{"formula": "LaNiO6Br", "sg": "P312", "case": "on the lattice of LaNiO6I", "xc": "PBEsol+SOC", "maximum spin magnetic moment on a single atom [μ_B]": 1.506, "maximum absolute site-resolved orbital moment m_orb [μ_B]": 0.137}
{"formula": "LiSc2RuO6", "sg": "C2/m", "xc": "TASK", "maximum spin magnetic moment on a single atom [μ_B]": 2.128}
{"formula": "CuCoP2O7", "sg": "C2", "case": "at 4 GPa", "xc": "DFT (PBEsol)", "maximum spin magnetic moment on a single atom [μ_B]": 2.781}
{"formula": "C12H36Cl12O6S6Tc3", "sg": "P-1", "case": "P = 3 GPa", "xc": "hybrid DFT (HSE06)", "maximum spin magnetic moment on a single atom [μ_B]": 2.266}
{"formula": "Mn2Cl2BrI", "sg": "R3m", "case": "uniaxial [0001] strain of +1%", "xc": "SCAN+rVV10", "maximum spin magnetic moment on a single atom [μ_B]": 4.534}
{"formula": "VNbO4", "sg": "P21/m", "case": "[001], [100] shear strain component = +2.25%", "xc": "hybrid DFT (HSE06)", "maximum spin magnetic moment on a single atom [μ_B]": 1.724}
{"formula": "BaLaNiSbO6", "sg": "Cm", "case": "on the lattice of BaLaNiBiO6", "xc": "GAM", "maximum spin magnetic moment on a single atom [μ_B]": 1.534}
{"formula": "CuTa2O6", "sg": "P42/mnm", "case": "-4.5% uniaxial strain along [110]", "xc": "DFT (r2SCAN)", "maximum spin magnetic moment on a single atom [μ_B]": 0.728, "strain energy per atom [meV atom⁻¹]": 10.02, "uniaxial stress (tension positive) [GPa]": -10.14}
{"formula": "RuAg2Cu3", "sg": "P3m1", "case": "+1.2% biaxial strain in the (0001) plane", "xc": "r²SCAN-L", "remark": "doubtful", "maximum spin magnetic moment on a single atom [μ_B]": 0.928}
{"formula": "H4Pb2CuO4I2", "sg": "P4mm", "xc": "SCAN", "maximum spin magnetic moment on a single atom [μ_B]": 0.681}
{"formula": "Cu4NiSi2S7", "sg": "C2", "xc": "hybrid DFT (HSE06)", "maximum spin magnetic moment on a single atom [μ_B]": 1.495}
{"formula": "PuPd2Si2", "sg": "I4/mmm", "case": "under biaxial strain of +0.8% in the (110) plane", "xc": "hybrid DFT (HSE06)", "remark": "doubtful: the result may have an error that comes from the set-up or the analysis", "maximum spin magnetic moment on a single atom [μ_B]": 4.823}
{"formula": "MnTiF6", "sg": "Fm-3m", "xc": "hybrid DFT (HSE06)", "maximum spin magnetic moment on a single atom [μ_B]": 4.641}
{"formula": "Mg2V3O8", "sg": "C2/m", "case": "under biaxial strain of +1.5% in the (001) plane", "xc": "DFT (r2SCAN)", "maximum spin magnetic moment on a single atom [μ_B]": 0.982, "strain energy per atom [meV atom⁻¹]": 2.862, "average in-plane stress (tensile positive) [GPa]": 3.272}
{"formula": "CuZrF6", "sg": "I4/m", "xc": "HLE17", "maximum spin magnetic moment on a single atom [μ_B]": 0.787}
{"formula": "LiNbO3-type TiMnO3", "case": "under biaxial strain of -2.4% in the (0001) plane", "xc": "optB86b-vdW+U", "maximum spin magnetic moment on a single atom [μ_B]": 4.579, "observed": "unstrained TiMnO3 (R3c): ordered moment 3.9 μB (for Mn, at 2 K, by neutron diffraction)"}
{"formula": "NiWO4", "sg": "P2/c", "xc": "SCAN", "maximum spin magnetic moment on a single atom [μ_B]": 1.707, "observed": "ordered moment 2.25 μB (single crystal, for Ni, single-crystal neutron diffraction)"}
{"formula": "MnAs2O6", "sg": "P-31m", "case": "on the lattice of MnSb2O6", "xc": "N12", "maximum spin magnetic moment on a single atom [μ_B]": 4.497}
{"formula": "Ca2AlCrF10", "sg": "P-1", "case": "P = 6 GPa", "xc": "AM05", "maximum spin magnetic moment on a single atom [μ_B]": 2.720}
{"formula": "Cr2AgS4", "sg": "Fd-3m", "case": "spins tetrahedral", "xc": "DFT (LDA)", "maximum spin magnetic moment on a single atom [μ_B]": 2.276, "relative energy (ferromagnetic start = 0) [meV per Cr atom]": 98.56}
{"formula": "Ba2MnMoO6", "sg": "Fm-3m", "xc": "AK13", "remark": "doubtful: the result may owe much to the strain of another method's geometry", "maximum spin magnetic moment on a single atom [μ_B]": 4.265, "observed": "ordered moment 3.87 μB (for Mn, 1.5 K, neutron powder diffraction)"}
{"formula": "DyGaH4F2", "sg": "I4/mmm", "xc": "EV93", "maximum spin magnetic moment on a single atom [μ_B]": 4.752}
{"formula": "BaSrCo4O8", "sg": "P-31m", "case": "same cell size and shape as BaSrFe4O8", "xc": "DFT (r2SCAN)", "maximum spin magnetic moment on a single atom [μ_B]": 2.962}
{"formula": "CoPt4", "sg": "R-3m", "case": "spins parallel", "xc": "DFT (LDA)", "maximum spin magnetic moment on a single atom [μ_B]": 1.971}